{"compound": "TiNb2O6", "space_group": "C2", "method": "r²SCAN+U", "electrons per atom (filled shells, Ti 3d)": 2.1, "band centre from the Fermi level (filled shells, Ti 3d) [eV]": -4.13, "electrons per atom (filled shells, Nb 4d)": 2.6, "band centre from the Fermi level (filled shells, Nb 4d) [eV]": -6.23, "electrons per atom (filled shells, O 2p)": 4.9, "band centre from the Fermi level (filled shells, O 2p) [eV]": -5.82}
{"compound": "FeRh₂", "space_group": "P3̄m1", "method": "r2SCAN", "permittivity at 633 nm (ε1)": -18, "permittivity at 633 nm (ε2)": 32}
{"compound": "ThPtSi", "space_group": "I4₁md", "method": "r2SCAN", "resistivity times mean free path along worst axis [×10⁻¹⁶ Ω m²]": 30.1}
{"compound": "Cs₂KYbF₆", "space_group": "Fm3̄m", "method": "r2SCAN", "electrons per atom (filled shells, Yb 4f)": 13, "band centre from the valence band top (filled shells, Yb 4f) [eV]": -1.08, "electrons per atom (filled shells, F 2p)": 5.7, "band centre from the valence band top (filled shells, F 2p) [eV]": -2.92}
{"compound": "FrNaF₂", "space_group": "P4/nmm", "method": "r2SCAN", "nearest neighbours (Na–F) [Å]": 2.22, "nearest neighbours (Fr–F) [Å]": 3.03}
{"compound": "Ca₂ZrSnN₄", "space_group": "P2/m", "method": "r2SCAN", "energy above hull [meV/atom]": 51, "cohesive energy [eV/atom]": 5.17, "density [g/cm³]": 5.43, "formation energy with spin-orbit coupling [eV/atom]": -1.132}
{"compound": "Pr2InGe2", "space_group": "P4/mbm", "method": "r2SCAN", "volume [Å³ per atom]": 25, "experimental value": "volume 24.66 Å³/atom (diffraction)"}
{"compound": "CsZnSbSe₃", "space_group": "P2₁/m", "method": "r²SCAN+rVV10", "volume [Å³ per atom]": 32}
{"compound": "ordered Cs₀.₅Li₀.₅FeI₄", "space_group": "P3̄", "method": "r²SCAN+U+rVV10", "calculated band gap [eV]": 1.5}
{"compound": "AgMn(PO₄)₂", "space_group": "P1̄", "method": "r²SCAN+U", "shear modulus [GPa]": 36.1, "Young's modulus [GPa]": 79.6, "Poisson ratio": 0.10, "density [g/cm³]": 3.88, "hydrostatic bulk modulus [GPa]": 22.8, "universal anisotropy index": 4.0}
{"compound": "CaLaMo₂O₈", "space_group": "I4̄", "method": "r²SCAN+U", "electron effective mass [electron masses]": 4.20}
{"compound": "CsRbMgF₄", "space_group": "I4mm", "method": "r2SCAN", "nearest neighbours (Mg–F) [Å]": 1.98, "nearest neighbours (Rb–F) [Å]": 2.87, "nearest neighbours (Cs–F) [Å]": 2.92}